1. monoclinic Cu2GeS3 (Cc), -0.8% uniaxial strain along [001]: HISS V/N 18.4 Å³/atom
2. ordered AlSe$_{0.5}$S$_{0.5}$ (P2/m, #10): PBEsol V/N 24.5 Å³/atom
3. rhombohedral Se (R$\bar{3}$, #148), pressure: 2 GPa: r2SCAN+D3(BJ) V/N 24.7 Å³/atom [experiment: Se (R-3) at ambient pressure: volume = 27.51 Å³/atom (diffraction)]
4. KMgBN2 (I-4m2): LDA V/N 17.5 Å³/atom